First-principles data

compound & symmetry & system & theory & remark & result & observed \\
\hline
In1 O3 Sc1 & R32 & - & PBE & - & single-crystal elastic constant C33 225.2 GPa; single-crystal elastic constant C44 66.27 GPa; Poisson's ratio (Voigt–Reuss–Hill average) 0.319; isotropic aggregate VP 6.807 km/s; polycrystalline transverse sound velocity 3.507 km/s; elastic Debye temperature θD 501.8 K & - \\
CdI2-type MgCl₂ & - & - & PBEsol+D3 & - & single-crystal elastic constant C33 30.91 GPa; single-crystal elastic constant C44 7.82 GPa; Poisson's ratio (Voigt–Reuss–Hill average) 0.256 & - \\
C40 CrSi₂ & P6₂22 & - & PBEsol & - & single-crystal elastic constant C33 438.9 GPa; single-crystal elastic constant C44 160.4 GPa; Poisson's ratio (Voigt–Reuss–Hill average) 0.186; isotropic aggregate VP 9.168 km/s; polycrystalline transverse sound velocity 5.692 km/s; elastic Debye temperature θD 825.6 K & C33 = 385.2 GPa (single crystal), C44 = 149.1 GPa (single crystal), Poisson's ratio = 0.18, Debye temperature = 793 K (single crystal, from elastic constants, from the single-crystal elastic constants of Nakamura) \\
Pd1 Pt1 Te2 & P3̄m1 & - & PBEsol & - & single-crystal elastic constant C33 183.6 GPa; single-crystal elastic constant C44 18.81 GPa; Poisson's ratio (Voigt–Reuss–Hill average) 0.415; isotropic aggregate VP 3.776 km/s; polycrystalline transverse sound velocity 1.438 km/s; elastic Debye temperature θD 175.4 K & - \\
AgFeC2O6 & R-3 & - & PBE & not the ground state & single-crystal elastic constant C33 66.24 GPa; single-crystal elastic constant C44 14.57 GPa; largest atomic spin magnetic moment 3.808 Bohr magnetons & - \\
B1 N1 & P6̄m2 & - & GFN1-xTB (tight binding) & - & single-crystal elastic constant C33 9.90 GPa; single-crystal elastic constant C44 0.40 GPa; Poisson's ratio (Voigt–Reuss–Hill average) 0.240 & B1 N1 (cubic, F-43m): Poisson's ratio = 0.12 \\
BeTeO4 & I-4 & - & PBEsol & - & single-crystal elastic constant C33 39.37 GPa; single-crystal elastic constant C44 17.71 GPa; Poisson's ratio (Voigt–Reuss–Hill average) 0.189; isotropic aggregate VP 3.478 km/s; polycrystalline transverse sound velocity 2.153 km/s; elastic Debye temperature θD 287.0 K & - \\
RbYS2 & R-3m & - & PBEsol & - & single-crystal elastic constant C33 83.48 GPa; single-crystal elastic constant C44 28.23 GPa; Poisson's ratio (Voigt–Reuss–Hill average) 0.244; isotropic aggregate VP 4.761 km/s; polycrystalline transverse sound velocity 2.772 km/s; elastic Debye temperature θD 307.4 K & - \\
As2 O6 Pb1 & P3̄1m & - & vdW-DF & - & single-crystal elastic constant C33 119.5 GPa; single-crystal elastic constant C44 36.08 GPa; Poisson's ratio (Voigt–Reuss–Hill average) 0.291; isotropic aggregate VP 5.165 km/s; polycrystalline transverse sound velocity 2.801 km/s; elastic Debye temperature θD 385.8 K & - \\
Pt5InAl & P4/mmm & - & PBE & - & single-crystal elastic constant C33 217.6 GPa; single-crystal elastic constant C44 63.61 GPa; Poisson's ratio (Voigt–Reuss–Hill average) 0.359; isotropic aggregate VP 4.002 km/s; polycrystalline transverse sound velocity 1.876 km/s; elastic Debye temperature θD 246.0 K & - \\
O6 Pb1 Sc2 Sn1 & R3̄ & - & PBE & - & single-crystal elastic constant C33 202.2 GPa; single-crystal elastic constant C44 45.19 GPa; Poisson's ratio (Voigt–Reuss–Hill average) 0.300; isotropic aggregate VP 5.822 km/s; polycrystalline transverse sound velocity 3.113 km/s; elastic Debye temperature θD 423.8 K & - \\
Al1 B1 P2 & R3m & - & LDA & - & single-crystal elastic constant C33 291.0 GPa; single-crystal elastic constant C44 65.48 GPa; Poisson's ratio (Voigt–Reuss–Hill average) 0.220; theoretical Vickers hardness (Hv, empirical model) 11.52 GPa; isotropic aggregate VP 8.912 km/s; polycrystalline transverse sound velocity 5.341 km/s & - \\
Ca4P2O & I4/mmm & on the lattice of Ca4As2O & PBEsol & - & single-crystal elastic constant C33 102.7 GPa; single-crystal elastic constant C44 38.93 GPa; Poisson's ratio (Voigt–Reuss–Hill average) 0.192; isotropic aggregate VP 6.594 km/s; polycrystalline transverse sound velocity 4.074 km/s; elastic Debye temperature θD 475.8 K & - \\
quartz-type GeO₂ & - & - & LDA & - & single-crystal elastic constant C33 128.4 GPa; single-crystal elastic constant C44 25.33 GPa & C33 = 118 GPa (single crystal, Brillouin scattering), C44 = 37 GPa (single crystal, Brillouin scattering) \\
CdZnTe2 & P3m1 & - & PBE & - & single-crystal elastic constant C33 76.07 GPa; single-crystal elastic constant C44 13.82 GPa; Poisson's ratio (Voigt–Reuss–Hill average) 0.313; isotropic aggregate VP 3.301 km/s; polycrystalline transverse sound velocity 1.721 km/s; elastic Debye temperature θD 179.1 K & - \\
Ge3 Nb1 Ta2 & P3̄m1 & - & PBEsol & - & single-crystal elastic constant C33 202.7 GPa; single-crystal elastic constant C44 129.7 GPa; Poisson's ratio (Voigt–Reuss–Hill average) 0.317; isotropic aggregate VP 4.879 km/s; polycrystalline transverse sound velocity 2.528 km/s; elastic Debye temperature θD 324.1 K & - \\
ordered In₀.₅Al₀.₅Sb & R3m & - & LDA & - & single-crystal elastic constant C33 97.86 GPa; single-crystal elastic constant C44 23.87 GPa; Poisson's ratio (Voigt–Reuss–Hill average) 0.276; theoretical Vickers hardness (Hv, empirical model) 4.069 GPa; isotropic aggregate VP 4.103 km/s; polycrystalline transverse sound velocity 2.284 km/s & - \\
BaCa2Bi2 & P-3m1 & - & LDA & - & single-crystal elastic constant C33 40.23 GPa; single-crystal elastic constant C44 24.56 GPa & - \\
Ba1 O2 Sn1 & P4mm & - & r2SCAN & - & single-crystal elastic constant C33 35.00 GPa; single-crystal elastic constant C44 38.64 GPa & - \\
C4 Si3 Ta1 & P3m1 & - & GFN1-xTB (tight binding) & - & single-crystal elastic constant C33 369.0 GPa; single-crystal elastic constant C44 51.38 GPa; Poisson's ratio (Voigt–Reuss–Hill average) 0.308; isotropic aggregate VP 7.217 km/s; polycrystalline transverse sound velocity 3.803 km/s; elastic Debye temperature θD 554.0 K & - \\
Ta2NbP3 & P-3m1 & - & r2SCAN & - & single-crystal elastic constant C33 254.7 GPa; single-crystal elastic constant C44 137.8 GPa; Poisson's ratio (Voigt–Reuss–Hill average) 0.284; isotropic aggregate VP 5.714 km/s; polycrystalline transverse sound velocity 3.136 km/s; elastic Debye temperature θD 411.9 K & - \\
S1 Se1 Te1 Zn3 & P3m1 & - & r2SCAN & - & single-crystal elastic constant C33 120.5 GPa; single-crystal elastic constant C44 24.61 GPa; Poisson's ratio (Voigt–Reuss–Hill average) 0.296; isotropic aggregate VP 4.430 km/s; polycrystalline transverse sound velocity 2.386 km/s; elastic Debye temperature θD 276.8 K & - \\
Ca1 Cd1 Li4 Sn2 & R3̄m & - & PBEsol & - & single-crystal elastic constant C33 75.62 GPa; single-crystal elastic constant C44 13.60 GPa; Poisson's ratio (Voigt–Reuss–Hill average) 0.265; isotropic aggregate VP 3.819 km/s; polycrystalline transverse sound velocity 2.159 km/s; elastic Debye temperature θD 265.2 K & - \\
Ca3 Mg1 O4 & P4/mmm & - & LDA & - & single-crystal elastic constant C33 258.6 GPa; single-crystal elastic constant C44 88.50 GPa; Poisson's ratio (Voigt–Reuss–Hill average) 0.212; isotropic aggregate VP 8.455 km/s; polycrystalline transverse sound velocity 5.110 km/s; elastic Debye temperature θD 726.5 K & - \\
Li1 Rh2 Si2 & P4/mbm & - & PBE & - & single-crystal elastic constant C33 373.7 GPa; single-crystal elastic constant C44 59.99 GPa; Poisson's ratio (Voigt–Reuss–Hill average) 0.318; isotropic aggregate VP 6.272 km/s; polycrystalline transverse sound velocity 3.243 km/s; elastic Debye temperature θD 452.4 K & - \\
Ta3Al5 & P4/mmm & - & PBE & - & single-crystal elastic constant C33 208.1 GPa; single-crystal elastic constant C44 96.21 GPa; Poisson's ratio (Voigt–Reuss–Hill average) 0.297 & - \\
ordered Ga₀.₅Al₀.₅As₀.₅Sb₀.₅ & R3m & - & PBE & - & single-crystal elastic constant C33 112.9 GPa; single-crystal elastic constant C44 29.71 GPa; Poisson's ratio (Voigt–Reuss–Hill average) 0.242; theoretical Vickers hardness (Hv, empirical model) 5.139 GPa; isotropic aggregate VP 4.680 km/s; polycrystalline transverse sound velocity 2.730 km/s & - \\
Al1 B1 N1 P1 & P6̄m2 & - & PBE+D3(BJ) & - & single-crystal elastic constant C33 37.77 GPa; single-crystal elastic constant C44 10.17 GPa & - \\
2H-AlN & - & - & PBE & - & single-crystal elastic constant C33 355.4 GPa; single-crystal elastic constant C44 112.1 GPa; Poisson's ratio (Voigt–Reuss–Hill average) 0.241; theoretical Vickers hardness (Hv, empirical model) 18.33 GPa; isotropic aggregate VP 10.55 km/s; polycrystalline transverse sound velocity 6.158 km/s & C33 = 395 GPa (hexagonal, single crystal, 298 K), C44 = 124 GPa (wurtzite), Poisson's ratio = 0.25 (hexagonal, ceramic), Vickers hardness = 12 GPa (ceramic, hot-pressed), longitudinal speed of sound = 10.45 km/s (ceramic, sintered, 1-2% porosity, typical value), transverse speed of sound = 6.4 km/s (from the single-crystal elastic constants) \\
chalcopyrite MgSiP2 & I-42d & - & PBEsol & - & single-crystal elastic constant C33 78.47 GPa; single-crystal elastic constant C44 50.04 GPa; Poisson's ratio (Voigt–Reuss–Hill average) 0.315; isotropic aggregate VP 7.188 km/s; polycrystalline transverse sound velocity 3.739 km/s; elastic Debye temperature θD 453.6 K & - \\
trirutile Li₂TiF₆ & - & - & r2SCAN & - & single-crystal elastic constant C33 109.8 GPa; single-crystal elastic constant C44 31.73 GPa; Poisson's ratio (Voigt–Reuss–Hill average) 0.258; isotropic aggregate VP 5.731 km/s; polycrystalline transverse sound velocity 3.273 km/s; elastic Debye temperature θD 493.9 K & - \\
GaBP2 & P-6m2 & - & LDA & - & single-crystal elastic constant C33 24.55 GPa; single-crystal elastic constant C44 7.80 GPa; Poisson's ratio (Voigt–Reuss–Hill average) 0.283 & - \\